Formula; Symmetry; Case; Theory; Remark; Result; experiment
zirconium nitride (Zr₄N₃); C2/m; sodium interstitial; r²SCAN; -; "voltage for one added Na atom -6.31 V; volume that one added Na atom takes up 13.7 Å³; change of the cell's net moment with one Na atom added 0.00 μB"; -
Co5Ir2; C2/m; -; r²SCAN; -; energy of formation 0.04 eV/atom; -
intermetallic Co₃In₇; Im3̄m; -; r²SCAN; -; volume 19.9 Å³/atom; -
yttrium iridium phosphide (Y₅Ir₁₉P₁₂); P6̄2m; -; r²SCAN; -; volume 15.2 Å³/atom; -
neodymium cobalt germanide (Nd₂CoGe₂); C2/m; (001) surface, without spin polarization; PBEsol; -; work function 2.67 eV; -
titanium gallium carbide (Ti₃GaC₄); Pm3̄m; -; r²SCAN; -; bulk modulus 238 GPa; -
nickel germanide (NiGe); P4/nmm; -; r²SCAN; -; volume 13.0 Å³/atom; NiGe (Pnma): volume 13.40 Å³/atom (diffraction)
copper tantalum oxide (Cu₉Ta₁₆O₄₈); Fmmm; -; r²SCAN; -; "shear modulus 104 GPa; Young's modulus 266 GPa"; -
scandium tungsten silicide (ScWSi); P6̄2m; (101̄0) surface; r²SCAN; -; work function 3.53 eV; -
intermetallic LaRh₄Bi₁₂; Im3̄; -; r2SCAN+rVV10; -; bulk modulus 81 GPa; -
As2O2Te; I4/mmm; -; HSE06; -; computed band gap 0.00 eV; -
Ir2In5; P63/mmc; -; r²SCAN; -; net moment 0.00 μB/atom; -
sodium tin fluoride (Na₂SnF₆); P4₂/mnm; -; r²SCAN; -; "Fröhlich coupling α of the electrons 4.47; binding of the electrons' large polaron 212.3 meV; mass of the electrons' large polaron 2.114 mₑ; Fröhlich coupling α of the holes 12.94; electronic permittivity behind the polarons 1.90; static permittivity behind the polarons 4.4"; -
Ag2BeSnTe4; I-42m; -; r²SCAN; -; volume 30.4 Å³/atom; -
Mg₁₄HgFeSi₈O₃₂; P1̄; -; r2SCAN+U; the magnetic order is undecided; net moment 0.07 μB/atom; -
intermetallic ZrPd₆Cu; P4/mmm; -; r²SCAN; -; computed band gap 0.00 eV; -
intermetallic Ni₅Pd₇; C2/m; pH: 7; a Pourbaix diagram (r2SCAN, with tabulated energies of ions and oxides); -; "driving force to decompose in water at pH 7 and 1.23 V 1.58 eV per atom; share of its atoms other than O and H that dissolve or leave as gas at pH 7 and 1.23 V 42 %; volume of the solids with oxygen that it turns into at pH 7 and 1.23 V, over its own 1.1"; -
Ag₈PdIn₇Te₈Se₈; C2; -; r2SCAN+rVV10; the magnetic order is undecided; "largest atomic moment 0.14 μB; magnetisation 0.00 T; lead of parallel spins over the best other order -3 meV per magnetic atom"; -
lead bismuth sulfide (Pb₄Bi₂S₇); Cmcm; -; G₀W₀@r2SCAN (with r2SCAN's spin-orbit coupling added); -; "computed least direct gap by G0W0 with spin-orbit coupling 0.53 eV; computed excess of the least direct gap over the band gap by G0W0 with spin-orbit coupling 0.00 eV"; -
Ti3O; P312; (11-23) surface; RPBE; -; adsorption energy of H by RPBE -1.13 eV; -
magnesium gallium sulfide (MgGa₂S₄); Imma; -; DD-RSH-CAM with spin-orbit coupling; -; computed band gap 1.86 eV; -
gallium arsenide (GaAs); -; (110) surface; HSE06, as a correction to r2SCAN+rVV10; -; "ionisation energy by HSE06 5.28 eV; electron affinity by HSE06 at the most stable face 3.84 eV"; ionisation energy 5.47 eV (single crystal, (110) face, cleaved surface, photoelectric yield spectra), electron affinity 4.07 eV (single crystal, (110) face, photoelectric threshold minus gap)
GeP₄Se₈; F4̄3m; -; r2SCAN+rVV10; -; "density 4.48 g/cm³; energy above competing phases 131 meV/atom; cohesive energy 3.06 eV/atom"; -
indium gallium aluminum oxide (InGa₂AlO₆); C2/c; interstitial oxygen; the study of a defect (r2SCAN, against HSE06's band edges); -; "defect's formation energy in mid-gap, under the growth that favours it 3.17 eV; interstitial's formation energy in mid-gap, from its element 2.07 eV"; -